DFT results

According to rVV10, Fe3Y (R-3m, #166) has a spin moment at the Y site of 0.27 Bohr magnetons and a spin moment at the Fe site of 2.11 Bohr magnetons. Experiment gives it an ordered moment of 1.77 μB (polycrystal, for Fe, 2 K, mean over Fe sites).
According to rVV10, hcp yttrium has a spin moment at the Y site of 0.00 Bohr magnetons.